r²SCAN gives Sr2HfReO6 in P-62c a calculated minimum direct band gap of 1.61 eV. HSE predicts that Li5CuSe3 (lithium copper selenide) in #44 has a calculated minimum direct band gap of 3.17 eV, a crystal density of 3.58 g/cc and an energy above the lowest-energy combination of other phases of 3 meV per atom. HSE gives the Cs-Pb-Sn compound Cs2PbSn in #15 a calculated minimum direct band gap of 1.46 eV. r²SCAN predicts that KZn4As3 (potassium zinc arsenide) in #63 has a calculated minimum direct band gap of 0.30 eV. Experimentally, SrAl2O4 (P21) has a band gap of 6.5 eV. HSE predicts that SrAl2O4 in R-3 has a calculated minimum direct band gap of 5.34 eV. HSE predicts that VMoS2Br2 in #44 has a calculated minimum direct band gap of 1.32 eV. HSE predicts that double perovskite Ba2LuNbO6 has a calculated minimum direct band gap of 4.59 eV, a crystal density of 7.22 g/cc and an energy above the lowest-energy combination of other phases of -59 meV per atom. HSE gives LiTiIrSn in F-43m a calculated minimum direct band gap of 2.17 eV. HSE predicts that RbTbSe2 (rubidium terbium selenide) in #166 (remark: 4f levels left out) has a calculated minimum direct band gap of 3.47 eV. HSE predicts that RbSnBr2F in Cm has a calculated minimum direct band gap of 2.64 eV, a crystal density of 3.61 g/cc and an energy above the lowest-energy combination of other phases of 29 meV per atom. HSE predicts that BaMg2N2 (barium magnesium nitride) in #164 has a calculated minimum direct band gap of 2.29 eV. HSE gives Rb2TlScBr6 (rubidium thallium scandium bromide) in #225 a calculated minimum direct band gap of 3.85 eV.